{"formula": "V3S4", "sg": "C2/m", "xc": "r2SCAN+rVV10", "calculated bandgap energy [eV]": 0.00}
{"formula": "ThMgNi4", "sg": "F-43m", "xc": "r2SCAN meta-GGA", "formation energy per atom [eV per atom]": -0.35}
{"formula": "laffittite (AgHgAsS3)", "lab value": "density = 6.11 g/cm³ (laffittite)", "xc": "r2SCAN+rVV10", "ρ [g/cc]": 6.05, "formation energy with respect to competing phases [meV atom⁻¹]": 2, "cohesive energy (E_coh) [eV per atom]": 2.90}
{"formula": "YCrO4", "sg": "I41/amd", "lab value": "bulk modulus = 136 GPa (zircon, powder, 300 K, high-pressure XRD)", "xc": "r2SCAN+U", "bulk modulus [GPa]": 138}